First-principles data

DFT-HSE06 gives Hf₂Y₂O₇ pyrochlore a calculated minimum direct band gap of 4.80 eV and a calculated band gap including spin-orbit coupling of 4.72 eV.
DFT-r2SCAN gives SnZnCu₂Se₃S (space group P1) a volume per atom of 22.2 Å3/atom.
the study of doping limits (r2SCAN, against HSE06's band edges) gives strontium titanium nitride (SrTiN₂) (space group P4/nmm) an E_pin(p-type) − E_VBM of 0.55 eV and an n-type Fermi-level pinning position below the conduction band edge of -1.19 eV.
HSE06 (on a learned potential's structures, which DFT didn't relax again where its forces were small, with any size correction from that potential's own relaxations, and in HSE06's lattice) predicts that zinc tin oxide (Zn₂Sn₃O₈) (space group P4₃32) has a 3D migration barrier of interstitial H (HSE06) of 1.411 eV.
r2SCAN+rVV10 predicts that the Sc-Ni-Cu compound Sc₁₁Ni₄Cu₉ (space group P4/mmm) has a B_0 of 109 GPa.
DFT-r2SCAN gives LaSbS₃ (space group P2₁/c) a density of 4.35 g/cm^3, a signed distance to the hull of all other phases (positive above) of 28 meV atom⁻¹ and an E_coh of 4.45 eV/atom.
DFT-r2SCAN gives a (001) slab of calcium gold nitride (Ca₃AuN) (space group Pnma) a surface energy γ of 0.77 J/m^2.
DFT-r2SCAN gives U2Al (space group P6/mmm) a volume per atom of 18.3 Å3/atom.
DFT-r2SCAN gives copper indium oxide (Cu₆InO₈) (space group Fm3̄m) a density of 5.42 g/cm^3, a signed distance to the hull of all other phases (positive above) of 15 meV atom⁻¹, an E_coh of 4.15 eV/atom and a density of states at the Fermi level of 0.15 per eV per atom.
DFT-r2SCAN predicts that a neutral O vacancy in potassium strontium tantalum oxide (K₂SrTa₂O₇) (space group I4/mmm) (in the oxygen-rich limit) has a defect formation energy of 5.07 eV.
DFT-HSE06 predicts that iron gallium fluoride (FeGa₂F₉) (space group P3̄m1) has a calculated band-gap energy of 5.38 eV.
DFT-r2SCAN gives a (101̄0) slab of barium silver nitride (Ba₃AgN) (space group P6₃/mmc) a workfunction of 2.58 eV.
DFT-r2SCAN gives MgRuP (space group Pnma) a density of 5.94 g/cm^3, a signed distance to the hull of all other phases (positive above) of -36 meV atom⁻¹, an E_coh of 4.49 eV/atom and a density of states at the Fermi level of 0.40 per eV per atom.
DFT-HSE06 predicts that titanium tin oxide (TiSnO₄) (space group Pmn2₁) has a calculated minimum direct band gap of 3.49 eV and a calculated band gap including spin-orbit coupling of 3.50 eV.
the study of adsorption in HSE06+D4 (starting from r2SCAN's structures) gives the (011) surface of Pd4GeAs3 (space group Pm) (remark: on one of two sides that nearly tie) an E_ads of CO (HSE06+D4) of -0.57 eV and a difference in adsorption energies (H minus CO) at the HSE06-D4 level of 0.43 eV.
HSE06 with spin-orbit coupling where it matters, at 300 K gives Sr3Ga2O6 (space group I4/mmm) a HSE06 electron DOS mass of 0.43 mₑ.
DFT-PBEsol gives La6Ir2Pt (space group P-31m) a B_0 of 57 GPa.
DFT-r2SCAN gives He in an interstitial position in hafnium tantalum nitride (HfTa₂N) (space group P4/nmm) (remark: in a cell of 16 atoms) an interstitial helium binding energy of -3.49 eV and a partial atomic volume of a single added He atom of 4.1 Å3.
r2SCAN+rVV10 predicts that SbTe₃ (space group P4/mmm) has a formation energy of 0.04 eV/atom.
r2SCAN+rVV10 predicts that barium magnesium fluoride (BaMgF₄) (space group Cmcm) has a B_0 of 64 GPa. When BaMgF4 (orthorhombic, Cmc21) is measured, the bulk modulus is 60.65 GPa (293 K, adiabatic, Hill average of single-crystal constants, ultrasonic pulse).
r2SCANh gives ordered CdTe₀.₂Se₀.₈ (space group P3m1) a calculated band-gap energy of 0.96 eV. When CdTe0.2Se0.8 (alloy, P63mc) is measured, the band gap is 1.56 eV (film, optical absorption).
r2SCAN+rVV10 gives Tl₂CN₂ (space group P1̄) a formation energy of 0.06 eV/atom.
r2SCAN+rVV10 predicts that yttrium indium selenide (YInSe₃) (space group Cmc2₁) has an E_exf per unit area of 15.7 meV/Å^2.
r2SCAN+rVV10 gives zinc aluminum telluride (Zn₃Al₂Te₆) (space group R3) a density of 5.14 g/cm^3, a signed distance to the hull of all other phases (positive above) of 18 meV atom⁻¹ and an E_coh of 3.01 eV/atom.
DFT-r2SCAN gives CaMn4Al8 (space group I4/mmm) a rigidity modulus of 68 GPa and a Young's modulus of 160 GPa.
r2SCAN+rVV10 predicts that tantalum aluminum nitride (Ta₃Al₂N) (space group P4₁32) has a calculated band-gap energy of 0.00 eV.
DFT-r2SCAN gives a neutral Mn vacancy in Ti-Mn-Ir compound TiMnIr₂ (space group Fm3̄m) a total magnetic moment difference (cell with one vacancy minus perfect cell) of -5.5 μ_B.
DFT-r2SCAN gives the (100) surface of Zr3SnO8 (space group P-43m) a surface energy γ of 1.56 J/m^2.
r2SCAN+rVV10 gives a (110) slab of zinc beryllium telluride (ZnBeTe₂) (space group I4̄2d) a surface energy γ of 0.50 J/m^2.
DFT-r2SCAN gives Ca2Ag7 (space group Cmcm) a density of 7.53 g/cm^3, a signed distance to the hull of all other phases (positive above) of -23 meV atom⁻¹, an E_coh of 2.91 eV/atom and a density of states at the Fermi level of 0.34 per eV per atom.
r2SCAN+rVV10 predicts that CsCl-type CaTe has a net magnetization of 0.00 μB/atom.
r2SCAN+rVV10 predicts that calcium europium nitride (CaEuN₂) (space group C2/m) has a net magnetization of 1.56 μB/atom.